compound, symmetry, system, functional, result, expt.
tetragonal NiRu, P4/mmm, -, LDA, density of states within about 0.2 eV of the Fermi level 1.242 states/eV per atom; mean Fermi velocity 4.073 10⁵ m/s, -
tetragonal MgCdSe2, I-42d, -, GGA-PBEsol, shear modulus (Hill average) 15.02 GPa; Young's modulus (Hill average) 40.95 GPa; elastic constant C11 60.71 GPa; elastic constant C12 43.96 GPa; elastic constant C13 44.20 GPa, -
MnCoNi6, P4/mmm, +3% uniaxial strain along [001], PET-OMat-S (machine-learned potential), volume 11.2 Å³ per atom, -
tetragonal CaCoNiAs2, I-4m2, -, AM05, density of states within about 0.2 eV of the Fermi level 0.819 states/eV per atom; spin polarisation near the Fermi level -33.01 %; largest spin moment on one atom 0.625 μB, -
monoclinic Zn4Te3S, Cm, uniaxial [010] strain of +2%, GGA-PBEsol, longest distance from S to its first shell of neighbours 2.466 Å; mean transverse strain -0.579 %, -
antiperovskite Mn3ZnC, Pm-3m, ferromagnetic configuration, TPSS, density of states within about 0.4 eV of the Fermi level 0.686 states/eV per atom; spin polarisation near the Fermi level -35.98 %; largest spin moment on one atom 2.423 μB, "Mn3ZnC (Pm-3m): ordered moment = 1.3 μB (powder, for Mn, 295 K, neutron diffraction)"
monoclinic TiV3O8, P2/m, -0.5% (001) biaxial strain, SevenNet-0 (machine-learned potential), volume 10.4 Å³ per atom, -
rhombohedral CoNi4Si10, R-3m, uniaxial [0001] strain of -1.5%, r²SCAN, "density of states within about 0.4 eV of the Fermi level 0.195 states/eV per atom; energy relative to the unstrained cell 2.732 meV/atom; uniaxial stress, positive in tension -4.645 GPa", -